First-principles data

With GGA-PBE, we obtain for the (010) surface of orthorhombic PbMgS2 in No. 59 (11.4 Å thick film) a theoretical electronic band gap of 1.59 eV. Calculations on the (11-20) surface of Pb3SSeTe in P3m1 (6.5 Å film) with HSE06@PBE yield a theoretical electronic band gap of 0.90 eV. With DFT-LDA, we obtain for orthorhombic In2AlAs3 in No. 36 a theoretical electronic band gap of 0.25 eV. With r2SCAN+rVV10, we obtain for a sheet of C in Fmmm (1 layer) a theoretical electronic band gap of 0.00 eV. Measurements on C (graphene, P6/mmm) find a band gap of 0.26 eV (film, epitaxial monolayer on SiC, substrate-induced gap). With PBE0@PBE, we obtain for the (110) surface of zinc-blende InP (12.6 Å thick film) a theoretical electronic band gap of 2.21 eV. In experiments on bulk InP (sphalerite, F-43m), the band gap is 1.3 eV. With GGA-PBEsol, we obtain for the (111) surface of L12 Pd3Sn in Pm-3m (6.9 Å film) a theoretical electronic band gap of 0.00 eV. Calculations on hexagonal GdCl3 with HSE yield a theoretical electronic band gap of 5.36 eV. With GGA-PBE, we obtain for a free-standing 2D crystal of BiSbSeS2 a theoretical electronic band gap of 0.61 eV. Calculations on the (100) surface of monoclinic Cu5Ir in No. 12 (6.3 Å thick film) with GGA-PBE yield a theoretical electronic band gap of 0.00 eV. With HSE, we obtain for monoclinic ZnCdMgO3 in No. 11 a theoretical electronic band gap of 2.58 eV. With DFT-LDA, we obtain for the (11-20) surface of trigonal Al3PAsSb in No. 156 (6.2 Å thick film) (remark: doubtful: the gap is so narrow that the bands may be crossed or inverted) a theoretical electronic band gap of 0.10 eV. Calculations on the (110) surface of tetragonal Ni2CoFe in No. 99 (6.9 Å thick film) with DFT-LDA yield a theoretical electronic band gap of 0.00 eV. Calculations on a free-standing 2D crystal of rhombohedral CdCl2 in No. 166 (2L) with HSE06@PBE yield a theoretical electronic band gap of 5.09 eV. Experimentally, bulk CdCl2 (R-3m) has a band gap of 6.4 eV (single crystal, near-normal-incidence reflectance). Calculations on monoclinic Al3NP2 in No. 6 with TPSS yield a theoretical electronic band gap of 0.59 eV. Calculations on the (010) surface of Li2ZnGeO4 in C2/m (4.4 Å film) with HSE06@PBE yield a theoretical electronic band gap of 3.38 eV. Calculations on γ-In2S3 with PBE+D3 yield a theoretical electronic band gap of 0.50 eV. When In2S3 (γ, P-3m1) is measured, the optical gap is 1.44 eV (300 K, Sb-doped, absorption).